Simulation summary

Compound & Space group & System & Functional & Calculated minimum vertical band gap [eV] & experiment \\
\hline
GeSi$_{7}$ & R3m, no. 160 & - & HSE06 & 2.061 & - \\
Cs$_{2}$TiBr$_{6}$ & Fm$\bar{3}$m, no. 225 & at the lattice parameters of Cs$_{2}$ZrBr$_{6}$ & PBEsol & 1.593 & - \\
Li$_{2}$SOH$_{2}$ & Pmn2$_{1}$, no. 31 & - & HSE06 & 4.531 & - \\
ZnO & P42/mnm & - & DD-PBE0 & 2.550 & ZnO (P63mc): band gap 3.44 eV (0 K) \\
theta-Al$_{2}$O$_{3}$ & - & under 6 GPa & LDA & 5.251 & Al2O3 (α (corundum), R-3c) at ambient pressure: band gap 9.0 eV (approximate value) \\
NaCuHgSnSe$_{4}$ & I$\bar{4}$, no. 82 & (110) plane strained biaxially by -1.2% & SCAN0 & 1.536 & - \\
MgHgS2 & R-3m & - & GW (G0W0@r2SCAN) & 3.704 & - \\
CuPt-ordered InAlP$_{2}$ & R3m, no. 160 & +2% uniaxial deformation along [0001], cell otherwise fixed & HSE06 & 2.202 & In0.5Al0.5P (zincblende random alloy, F-43m): smallest direct gap 2.6 eV (film, low-temperature optical absorption) \\